First-principles data

EuCdGeSe4 (space group Ama2, No. 40) by revPBE+D3 → unit cell dimension a 10.513 Å, b lattice parameter 10.311 Å, unit cell dimension c 6.676 Å; vs experiment: a = 10.752, b = 10.627, c = 6.674 Å (293 K, X-ray diffraction, on the paper's own axes)
rock-salt YS by vdW-DF-cx → unit cell dimension a 5.476 Å; vs experiment: a = 5.496 Å (cubic)